Calculated properties

[r2SCAN meta-GGA] NdMn6Ge6 (space group P6/mmm, hexagonal): average volume per atom = 14.9 Å^3/atom
[r2SCAN meta-GGA] V2TeO7 (space group P212121, orthorhombic): average volume per atom = 16.4 Å^3/atom
[r2SCAN meta-GGA] Mo3N4 (space group P63mc, hexagonal): average volume per atom = 10.9 Å^3/atom
[r2SCAN+rVV10] Sc3Zr2ZnSb3 (space group P63/mcm): average volume per atom = 20.9 Å^3/atom
[HSE06 hybrid DFT] Li2CaSiS4 (space group I-42m): average volume per atom = 19.3 Å^3/atom
[r2SCAN meta-GGA] BaLa3W3ReN12 (space group R3): average volume per atom = 13.2 Å^3/atom
[r2SCAN meta-GGA] BaZnSi (space group P-6m2, hexagonal): average volume per atom = 26.7 Å^3/atom [experiment: BaZnSi (P63/mmc): volume = 26.90 Å³/atom (diffraction)]
[r2SCAN meta-GGA] Sr6In2NF (space group I4/mmm, tetragonal): average volume per atom = 29.6 Å^3/atom